Computed values

crystal, symmetry, case, measured, method, remark, result
Ba1 Hf2 O6 Pb1, Pmm2, -, -, TPSS, -, effective mass of electrons 0.92 m0
Al2 As6 Ga1 In3, C222, -, -, DFT-r2SCAN, -, volume per atom 25 Å³ per atom
Sb1 Se3 Sm4, I4/mmm, "under biaxial strain of -3% in the (001) plane, other dimensions fixed", -, DFT-PBEsol, -, mean NN distance 2.943 Å; shortest bond length from Se to its first coordination sphere 2.942 Å; longest Se–neighbour distance in the first coordination sphere 3.025 Å
Bi1 I1 Sr2, P4/mmm, "ordering with P2/m symmetry, 67% of pairs unlike", -, SevenNet-0 (machine-learned potential), -, volume per atom 39 Å³ per atom
N1 Ni1 Zn1, P4/mmm, -, -, MACE-MPA-0 (machine-learned potential), -, C11 185.6 GPa; C12 92.91 GPa; C13 69.80 GPa; C33 523.5 GPa; C44 10.49 GPa
Ag1 Se2 Y1, C2/m, -, -, TASK, -, theoretical smallest direct gap 2.829 eV
In2 Pd1, I4/mcm, -, -, HSE12s, -, bulk modulus B_0 83 GPa
Ni2Ru2Al5Si3, Fmm2, -, -, DFT-PBEsol, -, volume per atom 15 Å³ per atom
Cl4 Ge1 Rb2, C2/m, -, -, BEEF-vdW, -, ΔH_f -1.6 eV atom⁻¹
Ba2IrCoCd4, Amm2, -, -, MS1, -, magnetic moment per atom 0.2 Bohr magnetons per atom
Ge1 Pd3 Sr1, Imma, -, -, DFT-PBEsol, -, ΔH_f -0.6 eV atom⁻¹
Cs1 O2 Tm1, R-3m, using the RbTmO2 cell parameters, -, PBEsol+U+SOC, -, magnetic moment per atom 0.5 Bohr magnetons per atom
Hf4Mo3, R-3m, -, -, SevenNet-0 (machine-learned potential), without LO-TO splitting, highest-frequency Γ mode without LO–TO splitting 149 cm-1
Cu2CdSiSe2Te2, Fmm2, -1.5% biaxial strain in the (100) plane, -, DFT-PBEsol, -, volume per atom 24 Å³ per atom
rammelsbergite (NiAs2), Pnnm, +1.5% equibiaxial strain in (001), "NiAs2 (Pnnm): a = 4.758, b = 5.795, c = 3.544 Å (on the paper's own axes); unstrained NiAs2 (rammelsbergite, Pnnm): density = 7.091 g/cm³ (300 K)", DFT-r2SCAN, -, lattice constant a 4.826 Å; b lattice parameter 5.857 Å; c lattice constant 3.501 Å; ρ 7.000 g/cm³; mean NN distance 2.373 Å; shortest bond length from Ni to its first coordination sphere 2.373 Å
AgAl3In2Se8, P-4, -, -, mBJ, -, theoretical band-gap energy 1.5 eV
ordered AlAs0.8Sb0.2, I-4, +2.25% [001] uniaxial strain, -, DFT-PBEsol, -, theoretical band-gap energy 1.2 eV
In6GaAs6Sb, R3m, "+3.6% biaxial strain in the (0001) plane, other dimensions held", -, DFT-r2SCAN, -, strain-induced change in total energy 28.28 meV per atom; average in-plane stress (tensile positive) 4.075 GPa
Pb1 Pd5 Sb1, P4/mmm, -, -, TM, -, density of states N(E) averaged over approximately E_F ± 0.2 eV 0.450 states/eV per atom
AgC5N6H3, P2_1/c, "uniaxial strain ∥ [001]: +2.4%, transverse dimensions constant", -, DFT-HSE06, -, theoretical smallest direct gap 3.220 eV
C12H4I4Se2S4, P-1, -, -, vdW-DF2, -, volume per atom 20 Å³ per atom
F3 In2, C2/m, -0.75% equibiaxial strain in (001), -, DFT-HSE06, -, longest F–neighbour distance in the first coordination sphere 2.882 Å; perpendicular strain ε_⊥ along the (001) normal 0.773 %
C6 N6 Se3, P2_1, under an applied pressure of 2 GPa, -, GLLB-SC, -, harmonic average of the effective mass of holes over crystal directions 1.349 m0
Cu4 Pd5, I4/mmm, +1% equibiaxial strain in (100), -, EAM (force field), -, strain-induced change in total energy 1.898 meV per atom; average in-plane stress (tensile positive) 2.232 GPa
Rh1 Ru1 Sc4, I422, under an applied pressure of 4 GPa, -, DFT-HSE06, -, theoretical band-gap energy 0.0 eV
Cr1 Fr1 S2, R-3m, -, -, DFT-HSE06, -, theoretical band-gap energy 2.1 eV
Se4 Ti5, I4/m, -, -, DFT-PBEsol, -, bulk modulus B_0 94 GPa
Au7 Cu2, P-31m, -, -, TM, -, density of states N(E) averaged over approximately E_F ± 0.2 eV 0.273 states/eV per atom
F3 N1 S1, Pnma, -, -, rev-vdW-DF2, -, volume per atom 16 Å³ per atom
CsGeBiI6, P-31c, -, -, DFT-r2SCAN, -, energy per atom referenced to the P312 atomic arrangement -0.006 meV per atom
Nb2Ti2BiSb, I4mm, -, -, r²SCAN-L, -, theoretical band-gap energy 0.0 eV
Ga2 U1, P6/mmm, -, "ordered moment = 3 μB (for U, give or take 0.2, by neutron diffraction, on a powder)", DFT (LDA), doubtful: the cell's symmetry or starting geometry may have kept it from a lower structure, density of states N(E) averaged over approximately E_F ± 0.2 eV 1.626 states/eV per atom; average electron speed at the Fermi level 2.135 10⁵ m/s; spin polarization P close to the Fermi level 10.04 %; maximum site-projected spin moment 1.367 μB